First-principles data

beta-Fe2PO5, pressure: 2.5 GPa / r2SCAN / density of states within about 0.4 eV of the Fermi level: 0.137 states/eV per atom / largest spin moment on one atom: 3.895 μB [measured: Fe2PO5 (Pnma) at ambient pressure: ordered moment 4.22 μB (for Fe, the larger of two iron sites, at 12.1 K)]
Mg3ZnTe4 in #215, (111) in-plane biaxial strain of +2% / PBE / volume: 34.0 Å³ per atom